Task: estimate the r2SCAN+U result for Cs2CrIF6 (No. 139).
Answer: V/N 21 Å³ per atom

Task: estimate the r²SCAN result for Sc2Ag (No. 62).
Answer: V/N 22 Å³ per atom

Q: What does r²SCAN give for ScTaB4 (Immm)?
A: The V/N is 9 Å³ per atom.

Task: estimate the r²SCAN result for Rh4Pd5Si4 (I4/m).
Answer: V/N 14 Å³ per atom

Task: estimate the r²SCAN result for ZnGa8Al2 (No. 123).
Answer: V/N 18 Å³ per atom

Q: What does r²SCAN give for Mn2Ru (No. 227)?
A: The V/N is 13 Å³ per atom.

Task: estimate the r2SCAN+rVV10 result for CsAgPaSe3 (No. 63).
Answer: V/N 30 Å³ per atom

Task: estimate the r²SCAN result for YPt6B2 (No. 191).
Answer: V/N 16 Å³ per atom

Q: What does r²SCAN give for NbFeIrGa (No. 216)?
A: The V/N is 14 Å³ per atom.

Q: What does r2SCAN+rVV10 give for Cs2TeS2 (No. 36)?
A: The V/N is 36 Å³ per atom.

Q: What does r2SCAN+rVV10 give for K3In3SnS8 (R-3m)?
A: The V/N is 25 Å³ per atom.

Task: estimate the r²SCAN result for Sc8Ru2Pt (No. 44).
Answer: V/N 20 Å³ per atom

Task: estimate the r²SCAN result for Na4BaO3 (Cc).
Answer: V/N 18 Å³ per atom

Task: estimate the r2SCAN+rVV10 result for K4Sc3PaTe8 (No. 166).
Answer: V/N 33 Å³ per atom

Q: What does r²SCAN give for Li4LaBi2 (No. 136)?
A: The V/N is 24 Å³ per atom.

Q: What does r²SCAN give for LiAgCuCl4 (No. 74)?
A: The V/N is 21 Å³ per atom.

Q: What does r²SCAN give for Ca2InVO6 (No. 14)?
A: The V/N is 12 Å³ per atom.

Task: estimate the r²SCAN result for Sr3Ag4Si2 (No. 12).
Answer: V/N 26 Å³ per atom

Q: What does r²SCAN give for V3As2 (C2/m)?
A: The V/N is 15 Å³ per atom.
Experimentally, V3As2 (P4/m) has a volume of 14.78 Å³/atom (diffraction).

Q: What does r²SCAN give for LaPtCuGa2 (No. 129)?
A: The V/N is 19 Å³ per atom.

Task: estimate the r²SCAN result for ordered CoIn0.2Ga0.8 (No. 123).
Answer: V/N 12 Å³ per atom

Q: What does r2SCAN+U give for Cs2Np3O8(SeO3)2 (P-1)?
A: The V/N is 19 Å³ per atom.

Task: estimate the r2SCAN+rVV10 result for K3Ac3ZrS8 (R-3m).
Answer: V/N 31 Å³ per atom

Q: What does r2SCAN+rVV10 give for K3PaBr6 (P21/c)?
A: The V/N is 36 Å³ per atom.